Simulation summary

When intermetallic Zr5Sn3 [P6_3/mcm, no. 193] is calculated with PBE, the V/N is 22.9 Å^3/atom. We ran SCAN on orthorhombic NaBF4 and found that its V/N is 11.3 Å^3/atom. Experiment gives it a volume of 12.11 Å³/atom (diffraction). We ran revTPSS on NaH (sodium hydride) [Fm-3m, no. 225] and found that its V/N is 13.8 Å^3/atom. Experimentally, NaH (Fm-3m) has a volume of 14.53 Å³/atom (diffraction). We ran revPBE on CdI2-type MgI2 [P-3m1, no. 164] (remark: it relaxed far from the starting structure) and found that its V/N is 49.9 Å^3/atom. As measured, it has a volume of 34.18 Å³/atom (150 K, diffraction). When fluorite-type HgF2 is calculated with r2SCAN+D4, the V/N is 14.1 Å^3/atom. When it is measured, the volume is 14.17 Å³/atom (diffraction). We ran r2SCANh on Sr2Bi2O5 (strontium bismuth oxide) [Pnma, no. 62] and found that its V/N is 18.9 Å^3/atom. We ran PBE on Li2In2GeSe6 [Cc, no. 9] and found that its V/N is 27.2 Å^3/atom. In experiments on Li2In2GeSe6 (Cc), the volume is 25.68 Å³/atom (296 K, diffraction). We ran SCAN on chalcopyrite AgInTe2 and found that its V/N is 33.5 Å^3/atom. Measurements on it find a volume of 33.02 Å³/atom (diffraction). We ran r2SCAN on 1T-ZrSe2 [P-3m1, no. 164] and found that its V/N is 26.9 Å^3/atom. When CsCl-type ZrIr is calculated with vdW-DF-cx, the V/N is 17.5 Å^3/atom. Experimentally, it has a volume of 18.26 Å³/atom (diffraction). We ran HSE06 on Tl4Ta2S11 (thallium tantalum sulfide) [P-1, no. 2] and found that its V/N is 28.1 Å^3/atom. In the lab, it shows a volume of 25.74 Å³/atom (diffraction). We ran revTPSS on ZB InP and found that its V/N is 25.8 Å^3/atom. In experiments on it, the volume is 25.03 Å³/atom (diffraction). We ran r2SCAN+D4 on Heusler Ni2MnSn [Fm-3m] and found that its V/N is 13.5 Å^3/atom. When it is measured, the volume is 13.85 Å³/atom (diffraction). When NaSmP2S6 [P2_1/c, no. 14] is calculated with LDA, the V/N is 20.5 Å^3/atom. In experiments on it, the volume is 21.80 Å³/atom (diffraction). We ran HSE06+D3 on γ-Ag2WO4 [Fd-3m] (remark: D3 may have made this false) and found that its V/N is 14.4 Å^3/atom. We ran r2SCAN-L on Th3Si2 (thorium silicide) [P4/mbm, no. 127] and found that its V/N is 25.8 Å^3/atom. When it is measured, the volume is 25.50 Å³/atom (diffraction). When hübnerite (MnWO4) is calculated with optB88-vdW, the V/N is 11.4 Å^3/atom. Measurements on MnWO4 (P2/c) find a volume of 11.53 Å³/atom (diffraction). When La3CuO2S3 [Pnma] is calculated with r2SCANh, the V/N is 19.3 Å^3/atom. In experiments on it, the volume is 19.20 Å³/atom (diffraction). We ran r2SCAN+rVV10 on spinel CdCr2O4 [Fd-3m] and found that its V/N is 11.3 Å^3/atom. In the lab, CdCr2O4 (Fd-3m) shows a volume of 11.34 Å³/atom (diffraction). We ran HSE06 on CdCl2 [R-3m] and found that its V/N is 29.2 Å^3/atom. When it is measured, the volume is 24.94 Å³/atom (diffraction). We ran BEEF-vdW on Tl6SeI4 [P4/mnc] and found that its V/N is 44.2 Å^3/atom. In experiments on it, the volume is 37.04 Å³/atom (diffraction). We ran PBE0 on KB6 [Pm-3m] and found that its V/N is 10.6 Å^3/atom. When sulvanite Cu3VS4 [P-43m, no. 215] is calculated with PBE+U, the V/N is 20.2 Å^3/atom. In the lab, it shows a volume of 19.59 Å³/atom (diffraction). When B2 RuAl [Pm-3m] is calculated with r2SCAN0, the V/N is 13.0 Å^3/atom. As measured, it has a volume of 13.39 Å³/atom (diffraction).